Computed values

In the lab, CdSe0.75S0.25 (alloy, P63mc) shows a refractive index of 2.38 (film, transmission). Calculations on Cd4Se3S (P-43m) with DFT (PBEsol) (remark: doubtful) yield an ε∞ (isotropic average) of 8.898 and a mean long-wavelength refractive index of 2.983. With DFT (PBEsol), we obtain for K2NH5 (Cm) an ε∞ (isotropic average) of 2.665 and a mean long-wavelength refractive index of 1.633. Calculations on Ag2MgSiSe4 (No. 121) with DFT (PBEsol) (remark: doubtful) yield an ε∞ (isotropic average) of 7.695 and a mean long-wavelength refractive index of 2.774. Calculations on ZnSiCS (No. 156) with DFT (PBEsol) yield an ε∞ (isotropic average) of 7.817 and a mean long-wavelength refractive index of 2.796. Calculations on BeZn2TeSe2 (Cm) with DFT (PBEsol) yield an ε∞ (isotropic average) of 7.515 and a mean long-wavelength refractive index of 2.741. Calculations on Rb2AsOF5 (No. 107) with DFT (PBEsol) yield an ε∞ (isotropic average) of 2.139, a mean long-wavelength refractive index of 1.463 and a refractive index difference ne − no of 0.014. Calculations on CsRbV2N4 (F-43m) with DFT (PBEsol) (remark: doubtful) yield an ε∞ (isotropic average) of 18.77 and a mean long-wavelength refractive index of 4.332. With DFT (LDA), we obtain for IrKCs2H6 (No. 225) an ε∞ (isotropic average) of 3.694, a mean long-wavelength refractive index of 1.922 and a refractive index difference ne − no of 0.000. With N12, we obtain for VNbO5 (No. 11) an ε∞ (isotropic average) of 5.186 and a mean long-wavelength refractive index of 2.277. With DFT (PBEsol), we obtain for Cu2AgAuGa4O8 (C2/m) (remark: doubtful) an ε∞ (isotropic average) of 6.728 and a mean long-wavelength refractive index of 2.594. With DFT (PBEsol), we obtain for GaCuBeSe3 (No. 8) (remark: doubtful) an ε∞ (isotropic average) of 9.338 and a mean long-wavelength refractive index of 3.056. Calculations on Cu2Ag2Ba2Se3S (No. 8) with DFT (PBEsol) (remark: doubtful) yield an ε∞ (isotropic average) of 9.036 and a mean long-wavelength refractive index of 3.006. As measured, Na2WO4 (Fd-3m) has a refractive index of 1.679 (powder, at 589 nm, grain immersion). With DFT (PBEsol), we obtain for sodium wolframate (No. 148) an ε∞ (isotropic average) of 2.320, a mean long-wavelength refractive index of 1.523 and a refractive index difference ne − no of 0.005. Calculations on Bi2Cs2O5 (No. 1) with DFT (PBEsol) yield an ε∞ (isotropic average) of 4.696 and a mean long-wavelength refractive index of 2.167. With DFT (PBEsol), we obtain for InSnBr3 (R-3) (remark: doubtful) an ε∞ (isotropic average) of 5.436 and a mean long-wavelength refractive index of 2.332. With EV93, we obtain for NiFr2Cl6 (No. 225) (remark: doubtful) an ε∞ (isotropic average) of 3.016 and a mean long-wavelength refractive index of 1.737. Calculations on Ba2Zn2O2SeTe (P3m1) with DFT (PBEsol) (remark: doubtful) yield an ε∞ (isotropic average) of 6.035 and a mean long-wavelength refractive index of 2.457. With DFT (PBEsol), we obtain for Li8Te3SeO16 (P2) an ε∞ (isotropic average) of 3.484 and a mean long-wavelength refractive index of 1.867. With DFT (PBEsol), we obtain for Sc2C3N6 (No. 155) an ε∞ (isotropic average) of 4.774, a mean long-wavelength refractive index of 2.185 and a refractive index difference ne − no of 0.854. With DFT (PBEsol), we obtain for SnZrO3 (P4mm) an ε∞ (isotropic average) of 6.525 and a mean long-wavelength refractive index of 2.554. Calculations on AlSiS3 (No. 162) with r2SCAN+D4 yield an ε∞ (isotropic average) of 6.193 and a mean long-wavelength refractive index of 2.489. Calculations on K2FrF3 (No. 164) with AK13 yield an ε∞ (isotropic average) of 1.978 and a mean long-wavelength refractive index of 1.407. Calculations on Al2AgLiS4 (No. 82) with AK13 yield an ε∞ (isotropic average) of 4.040, a mean long-wavelength refractive index of 2.010 and a refractive index difference ne − no of -0.023. Calculations on lanthanum lutetium oxide (No. 12) with DFT (PBEsol) yield an ε∞ (isotropic average) of 4.751 and a mean long-wavelength refractive index of 2.180. With DFT (PBEsol), we obtain for In5Cl3I2 (C2/m) (remark: doubtful) an ε∞ (isotropic average) of 7.532 and a mean long-wavelength refractive index of 2.744. With DFT (PBEsol), we obtain for AuCs2H5 (No. 107) (remark: doubtful) an ε∞ (isotropic average) of 3.294 and a mean long-wavelength refractive index of 1.815. With DFT (PBEsol), we obtain for WMoCu2O7 (No. 2) (remark: doubtful) an ε∞ (isotropic average) of 12.23 and a mean long-wavelength refractive index of 3.498. With DFT (PBEsol), we obtain for CdLiCsO2 (No. 12) an ε∞ (isotropic average) of 4.193 and a mean long-wavelength refractive index of 2.048. Calculations on AlSc2B3N6 (No. 157) with DFT (PBEsol) yield an ε∞ (isotropic average) of 6.729, a mean long-wavelength refractive index of 2.594 and a refractive index difference ne − no of -0.115. Calculations on PbThI2Br4 (No. 9) with DFT (r2SCAN) yield an ε∞ (isotropic average) of 4.246 and a mean long-wavelength refractive index of 2.061. Calculations on RbCsI2Cl12 (No. 166) with DFT (PBEsol) yield an ε∞ (isotropic average) of 4.316, an energy at which optical absorption first reaches 10 per micrometre of 2.226 eV, a R(589 nm) of 29.39 %, a real part of the complex refractive index at 589 nm of 3.365, a 589 nm extinction coefficient of 0.089 and a real part of the complex refractive index at 193 nm of 1.310. With DFT (PBEsol), we obtain for Al2MgSeS3 (No. 8) an ε∞ (isotropic average) of 4.956 and a mean long-wavelength refractive index of 2.226.